| compound | symmetry | system | measured | theory | remark | result |
|---|---|---|---|---|---|---|
| Sc$_3$Ge$_2$Cl | P-3m1 | - | - | DFT (PBE) | - | density of states within about 0.2 eV of the Fermi level 0.300 states/eV per atom |
| Sn$_6$C$_5$Ge | P3m1 | - | - | PBE+D3 | - | volume 18 Å³ per atom |
| SnHf$_2$S$_3$Se$_3$ | - | isolated sheet, strained +3% along both in-plane axes | - | r2SCAN meta-GGA | - | hole mass (harmonic mean over directions) 0.288 m_e; energy relative to the unstrained cell 18.90 meV/atom; mean in-plane stress, positive in tension 2.432 N/m |
| ordered YSc$_{0.5}$In$_{0.5}$N$_2$ | I4/mmm | ε$_{biax}$ = -1% in the (110) plane | - | PET-OMAD-S+D3(BJ) (machine-learned potential) | - | volume 13 Å³ per atom |
| ordered Cd$_{0.5}$Hg$_{0.5}$S$_{0.5}$Te$_{0.5}$ | P3m1 | uniaxial [0001] strain of +1%, laterally clamped | - | PBE+D3(BJ) | - | lowest optical phonon at the zone centre (negative if imaginary) 19.75 cm⁻¹ |
| Zn2Cd4SeTe5 | Pmm2 | +0.8% biaxial strain in the (010) plane | - | r2SCAN meta-GGA | - | lattice constant a 4.507 Å; lattice constant b 4.444 Å; lattice constant c 19.26 Å; density 5.585 g/cm³; mean distance to the nearest neighbour 2.717 Å; shortest distance from Cd to its first shell of neighbours 2.688 Å |
| TaW$_3$ | P2/m | with the lattice vectors of W$_3$Mo | - | revTPSS | - | density of states within about 0.2 eV of the Fermi level 0.335 states/eV per atom; mean Fermi velocity 7.990 10⁵ m/s |
| CoNi2Si6 | Immm | +1.5% uniaxial strain along [100] | - | DFT (PBEsol) | - | lattice constant a 3.836 Å; lattice constant b 5.303 Å; lattice constant c 11.32 Å; density 4.972 g/cm³; mean distance to the nearest neighbour 2.304 Å; shortest distance from Co to its first shell of neighbours 2.293 Å |
| Ru3HgC | Pm-3m | -3% uniaxial strain along [110], other dimensions held | - | r2SCAN meta-GGA | - | density of states within about 0.2 eV of the Fermi level 0.624 states/eV per atom |
| ordered ReSe1.5Te0.5 | P3m1 | - | - | r2SCAN meta-GGA | - | density of states within about 0.2 eV of the Fermi level 0.631 states/eV per atom; spin polarisation near the Fermi level 32.86 %; largest spin moment on one atom 0.895 μB |
| Ga$_4$InAlAs$_6$ | Cm | ε$_{biax}$ = +3.6% in the (001) plane | - | DFT (PBEsol) | - | volume 25 Å³ per atom |
| ScBN$_2$ | I4$_1$/amd | at 5 GPa | - | DFT (PBE) | - | enthalpy relative to the P3m1 structure -95.76 meV/atom |
| cubic TiEuO$_3$ | - | at 12 GPa | TiEuO3 (Pm-3m) at ambient pressure: volume = 11.91 Å³/atom (diffraction) | DFT (PBEsol) | - | volume 11 Å³ per atom |
| ordered Si$_{0.125}$Ge$_{0.875}$ | Pmm2 | +2.25% [100]/[010] shear strain | - | DFT-LDA | - | energy relative to the unstrained cell 1.472 meV/atom; shear stress 0.974 GPa |
| ordered Ge$_{0.25}$Si$_{0.75}$ | Imm2 | - | - | MS2 | - | theoretical band gap 0.8 eV |
| W$_3$Ta$_2$ | Fmmm | uniaxially strained by +1% along [100] | - | PET-OMat-S (machine-learned potential) | - | energy relative to the unstrained cell 1.395 meV/atom; uniaxial stress, positive in tension 2.648 GPa |
| Nb$_2$Ta$_2$HfC$_5$ | P1 | ordered, space group P1 | - | PET-OMAD-S (machine-learned potential) | - | shear modulus (Hill average) 154.3 GPa; Young's modulus (Hill average) 390.6 GPa; highest zone-centre vibration of the computed cell 689.0 cm⁻¹; energy relative to the Cm order -2.146 meV/atom |
| Hg2AsBr | P3m1 | - | - | HSE06 hybrid DFT | - | theoretical band gap 0.0 eV |
| SnHfSi$_2$O$_8$ | I-4m2 | - | - | DFT-LDA | doubtful: it includes the strain energy of another functional's geometry | formation energy -3.0 eV per atom |
| zinc-blende BP | F-43m | - | band gap = 2.0 eV (298 K) | DFT (PBE) | - | theoretical band gap 1.3 eV |
| ordered CrICl$_{0.5}$Br$_{1.5}$ | - | isolated sheet, strained -0.5% along both in-plane axes | - | HSE06 hybrid DFT | doubtful | ionization energy 7.2 eV |
| SbSeBr | Pnma | - | band gap = 1.84 eV (SbSI type) | DFT-LDA | - | theoretical band gap 1.1 eV |
| TiAs | F-43m | - | - | DFT (PBE) | - | density 4.257 g/cm³; mean distance to the nearest neighbour 2.496 Å; lattice constant a 5.765 Å; shortest distance from Ti to another atom 2.496 Å |
| LaCd$_2$SbO$_6$ | R-3 | - | - | DFT (PBE) | - | electron effective mass 0.31 electron masses |